Calculated properties

AgTi2 in I4/mmm, +2% (001) biaxial strain, out-of-plane dimension fixed by rev-vdW-DF2 -> mean density of states in a window of roughly ±0.2 eV centred on EF 0.707 states/eV per atom, average electron speed at the Fermi level 3.334 10⁵ m/s
Ti2BiKSe6 in P4/mmm, fixed KBiHf2Se6 cell by PBEsol (remark: doubtful) -> mean density of states in a window of roughly ±0.2 eV centred on EF 0.354 states/eV per atom
D022 TaAl3 in I4/mmm by WC -> mean density of states in a window of roughly ±0.2 eV centred on EF 0.164 states/eV per atom, average electron speed at the Fermi level 3.450 10⁵ m/s
Hg2Au3 in C2/m by r2SCAN+rVV10 -> mean density of states in a window of roughly ±0.2 eV centred on EF 0.260 states/eV per atom
PbSn3Si in R3m, fixed Sn3GeSi cell by PBE -> mean density of states in a window of roughly ±0.2 eV centred on EF 0.128 states/eV per atom
V2CoS2Se2 in Cm, -0.5% equibiaxial strain in (001) by WC -> mean density of states in a window of roughly ±0.2 eV centred on EF 0.657 states/eV per atom
Pt2FeMn in I-4m2, uniaxial [001] strain of -1.5% by PBE -> mean density of states in a window of roughly ±0.2 eV centred on EF 0.717 states/eV per atom, average electron speed at the Fermi level 3.120 10⁵ m/s, spin polarisation in the vicinity of the Fermi level 54.73 %, largest on-site spin moment 3.499 Bohr magnetons, strain-induced change in total energy 1.705 meV/atom, axial stress under uniaxial loading (tensile positive) -2.428 GPa
W3Ta2N5 in Cm, +3% equibiaxial strain in (010) by r²SCAN -> mean density of states in a window of roughly ±0.2 eV centred on EF 0.440 states/eV per atom, average in-plane stress (σxx + σyy)/2 (tensile > 0) 21.66 GPa
VMnCS in P3m1, +2.4% equibiaxial strain in (0001) by PBE -> mean density of states in a window of roughly ±0.2 eV centred on EF 0.666 states/eV per atom, spin polarisation in the vicinity of the Fermi level -22.93 %, largest on-site spin moment 2.314 Bohr magnetons
Ti2PdPtGe4 in Pm, fixed PtPdNi2Ge4 cell by PBE -> mean density of states in a window of roughly ±0.2 eV centred on EF 0.435 states/eV per atom
Ni2In3 in P-3m1, +1.5% biaxial strain in the (11-20) plane, other dimensions held by optB86b-vdW -> mean density of states in a window of roughly ±0.2 eV centred on EF 0.338 states/eV per atom
FePt in I4_1/amd by PBEsol -> mean density of states in a window of roughly ±0.2 eV centred on EF 0.887 states/eV per atom, average electron speed at the Fermi level 3.042 10⁵ m/s, spin polarisation in the vicinity of the Fermi level -53.55 %, largest on-site spin moment 2.837 Bohr magnetons, free-carrier plasma energy averaged over all directions 5.311 eV, Drude ħω_p (ab-plane component) 5.117 eV [observed: FePt (P4/mmm): ordered moment 2.8 μB (for Fe)]
CoMgO2 in R-3m by PBE -> mean density of states in a window of roughly ±0.2 eV centred on EF 0.695 states/eV per atom, average electron speed at the Fermi level 1.174 10⁵ m/s, spin polarisation in the vicinity of the Fermi level -100 %, largest on-site spin moment 2.572 Bohr magnetons
InCuTb in P-62m, -0.75% equibiaxial strain in (0001) by PBEsol -> mean density of states in a window of roughly ±0.2 eV centred on EF 2.846 states/eV per atom, spin polarisation in the vicinity of the Fermi level -82.05 %, largest on-site spin moment 5.901 Bohr magnetons, strain-induced change in total energy 0.724 meV/atom, average in-plane stress (σxx + σyy)/2 (tensile > 0) -0.741 GPa
Cr2HF in P-4m2 by PBE (remark: not the ground state) -> mean density of states in a window of roughly ±0.2 eV centred on EF 1.122 states/eV per atom, average electron speed at the Fermi level 1.518 10⁵ m/s, spin polarisation in the vicinity of the Fermi level 64.63 %, largest on-site spin moment 2.462 Bohr magnetons
HfZrTiN3 in Imm2 by LDA (VWN) -> mean density of states in a window of roughly ±0.2 eV centred on EF 0.397 states/eV per atom
Ga3N2Sb in P3m1, +1.5% biaxial strain in the (0001) plane by LDA (remark: doubtful: the k-mesh, or the interpolation on it, may be too coarse) -> mean density of states in a window of roughly ±0.2 eV centred on EF 0.189 states/eV per atom
Ta2Nb2CN3 in P4/mmm, at 6 GPa by revTPSS -> mean density of states in a window of roughly ±0.2 eV centred on EF 0.456 states/eV per atom
TiGeSi in F222 by r2SCAN+rVV10 -> mean density of states in a window of roughly ±0.2 eV centred on EF 0.340 states/eV per atom
CsCl-type AlSc by PBE -> mean density of states in a window of roughly ±0.2 eV centred on EF 0.426 states/eV per atom, average electron speed at the Fermi level 4.605 10⁵ m/s
Co9Fe in P-6m2, uniaxial [1-100] strain of +4.5% by PBEsol -> mean density of states in a window of roughly ±0.2 eV centred on EF 0.955 states/eV per atom, spin polarisation in the vicinity of the Fermi level -64.08 %, largest on-site spin moment 2.513 Bohr magnetons
HgPbS2 in R-3m, fixed CdHgS2 cell by LDA -> mean density of states in a window of roughly ±0.2 eV centred on EF 0.187 states/eV per atom, average electron speed at the Fermi level 5.629 10⁵ m/s
HfLi5NAs2 in P4/mmm by LDA (remark: doubtful: the k-mesh, or the interpolation on it, may be too coarse) -> mean density of states in a window of roughly ±0.2 eV centred on EF 0.105 states/eV per atom
Al2EuSi2 in P-3m1, uniaxial [0001] strain of +1% by WC (remark: doubtful) -> mean density of states in a window of roughly ±0.2 eV centred on EF 0.552 states/eV per atom, spin polarisation in the vicinity of the Fermi level 73.03 %
CsCl-type WTa by r²SCAN -> mean density of states in a window of roughly ±0.2 eV centred on EF 0.692 states/eV per atom, average electron speed at the Fermi level 7.074 10⁵ m/s
PtCu6 in R-3m by PBEsol -> mean density of states in a window of roughly ±0.2 eV centred on EF 0.327 states/eV per atom
AlFeLa2O6 in P4/mmm, at p = 5 GPa by PBE -> mean density of states in a window of roughly ±0.2 eV centred on EF 0.256 states/eV per atom, spin polarisation in the vicinity of the Fermi level -57.20 %
YAuTe2 in R3m by WC (remark: doubtful) -> mean density of states in a window of roughly ±0.2 eV centred on EF 0.285 states/eV per atom
Bi3Mg2Ba3 in P-4m2 by MS2 -> mean density of states in a window of roughly ±0.2 eV centred on EF 0.388 states/eV per atom
Mo2TiHf in P2/m, at p = 6 GPa by BLYP -> mean density of states in a window of roughly ±0.2 eV centred on EF 1.079 states/eV per atom
BiYNa2Sb in P4/nmm by PBEsol -> mean density of states in a window of roughly ±0.2 eV centred on EF 0.171 states/eV per atom
AlTi in P4/nmm by PBEsol -> mean density of states in a window of roughly ±0.2 eV centred on EF 0.940 states/eV per atom, average electron speed at the Fermi level 3.263 10⁵ m/s